| Formula | Symmetry | Case | Method | Remark | Calculated VBM–CBM gap [eV] | observed |
|---|---|---|---|---|---|---|
| BaF$_6$RbRh | F$\bar{4}$3m | - | MN15-L | - | 2.96 | - |
| BiLa$_4$S$_7$ | P$\bar{4}$m2 | P = 4 GPa | LDA | - | 0.00 | - |
| CoPtNi2 | P4/mmm | - | PBEsol+DMFT | - | 0.00 | - |
| Ba$_2$BrIN$_6$ | Pm | - | HSE12s | - | 4.59 | - |
| Ag$_2$As$_4$Sr$_3$Zn$_2$ | P$\bar{3}$m1 | - | HSE06 | - | 0.00 | - |
| MoCr2InB4 | Pmmm | - | HSE06 | - | 0.00 | - |
| AuCl$_6$Cu | R$\bar{3}$ | - | PBEsol | doubtful: the gap is so narrow that the bands may be crossed or inverted | 0.14 | - |
| Pd$_3$PtTi$_4$ | Fmm2 | - | PBEsol | - | 0.00 | - |
| orthorhombic tantalum(V) nitride | - | +1.5% uniaxial strain parallel to [001] | HSE06 | - | 2.18 | - |
| Ag$_2$In$_2$STe$_3$ | C2 | - | HSE06 | - | 1.06 | - |
| CoRuSc$_4$ | I422 | P = 8 GPa | r²SCAN | - | 0.00 | - |
| ordered Zn$_{0.5}$Hg$_{0.5}$Se | P2$_1$/m | cell parameters taken from ZnHgS$_2$ | B3LYP | - | 1.42 | - |
| HfTe$_6$VZr | R3 | - | rVV10 | - | 0.00 | - |
| β-InSe | P63/mmc | +3.38% shear strain between [11-20] and [1-100] | LDA (VWN) | - | 0.26 | unstrained InSe (P63/mmc): band gap 1.28 eV |
| Bi$_2$Cd$_3$Cl$_8$S$_2$ | C2/m | - | PBE0@PBE | - | 4.42 | - |
| BaSr2O3 | Immm | Immm order | RS-DDH+SOC | - | 4.79 | - |
| Br$_4$CdV | C2/m | up-up-down spin configuration | PBEsol+U | - | 1.80 | - |
| Au$_2$F$_5$Pd | C2/m | - | vdW-DF3-opt2 | - | 0.00 | - |
| FeK$_2$Se$_2$ | Ibam | - | r²SCAN | - | 1.24 | - |
| CSe2 | R-3c | at 1 GPa | HSE06+D3 | - | 2.84 | - |
| Ge$_2$SSe$_2$Sn$_2$Te | Cm | - | rev-vdW-DF2 | - | 0.39 | - |
| CdSe$_2$Te | C2/m | - | r²SCAN+D3(BJ) | - | 0.00 | - |
| AlAs$_2$B$_5$N$_4$ | R3 | cell parameters taken from B$_5$AlN$_4$P$_2$ | LDA | - | 1.71 | - |
| neon (Ne) | P6$_3$/mmc | - | rVV10 | - | 11.76 | Ne (solid): band gap 21.58 eV (from exciton series limit, J=3/2) |